First-principles data

| Formula | Space group | System | experiment | Functional | Remark | Calculated energy gap [eV] |
|---|---|---|---|---|---|---|
| ZrTi₂VSi₄ | Pmm2 | - | - | BLYP | - | 0.00 |
| MgZn3O4 | P3m1 | - | Mg0.25Zn0.75O (alloy, wurtzite, P63mc): band gap = 3.8 eV (film, 300 K, optical absorption) | DFT (PBE) | - | 1.22 |
| zinc(II) chloride | R3̄m | on the lattice of MnCl2 | - | LDA+U | - | 3.56 |
| MgSn3O4 | P4/mmm | - | - | rev-vdW-DF2 | - | 0.00 |
| RbCuTiN2 | P-4m2 | +3% uniaxial strain along [100] | - | DFT (r2SCAN) | - | 0.79 |
| HfPtS₄ | P2/m | - | - | rev-vdW-DF2 | - | 0.79 |
| salt of tartar | P6₃/mmc | - | - | mBJ | - | 7.40 |
| BiSbTe₃ | - | 2D form | - | DFT-LDA | - | 0.72 |
| In₅AlP₄As₂ | P3m1 | -3% biaxial strain in the (0001) plane | - | DFT (r2SCAN) | - | 0.84 |
| LaIrGe | I41md | +1.6% uniaxial strain along [001] | unstrained LaIrGe (tI12 (LaPtSi), I41md): band gap = 0 eV (a metal, no gap) | revTPSS | - | 0.00 |
| h-boron nitride | P6₃/mmc | -1.6% uniaxial strain along [11-20] | unstrained BN (hexagonal (α-BN), P63/mmc): band gap = 6.0 eV (approximate) | revPBE | doubtful: the cell may not be fully relaxed | 3.53 |
| CuSbF₂Cl₂ | P4mm | - | - | PBE+D3 | - | 0.00 |
| CsKH₆SnO₆ | R3 | +3% biaxial strain in the (0001) plane, other dimensions held | - | DFT (PBE) | - | 3.33 |
| MoFe₂Al | I4/mmm | -4.5% biaxial strain in the (001) plane | - | DFT (PBE) | - | 0.00 |
| Mg2SnSiO6 | R3 | +1.2% uniaxial strain along [0001] | - | HSEsol | - | 5.00 |
| ZrPtS₄ | P2/m | +1.2% uniaxial strain along [010] | - | HSE06@PBE | - | 1.19 |
| Ga2AlSbAs2 | I-4m2 | - | - | GW (G0W0@PBE) | - | 0.85 |
| Ga₂AlN₃ | P3m1 | - | Ga2AlN3 (alloy, P63mc): band gap = 4.09 eV (film, photoluminescence peak) | PBE+D3(BJ) | - | 2.50 |
| MgCdZn₈O₁₀ | P3m1 | - | - | PBE0@PBE | - | 2.49 |
| C₂Si | P3m1 | -2.4% biaxial strain in the (0001) plane | - | GW (G0W0@PBE) | - | 1.90 |
| CdZnGa₄O₈ | F4̄3m | -1.2% uniaxial strain along [110] | - | HSE06@PBE | - | 3.57 |
| Zn₂BiNbN₄ | Pm | +0.75% biaxial strain in the (010) plane | - | DFT (PBEsol) | - | 0.82 |
| scheelite-type strontium tungsten oxide | - | - | - | DFT (PBEsol) | - | 4.34 |
| KNbO3 | Pm-3m | - | - | GW (G0W0@PBEsol) | - | 2.59 |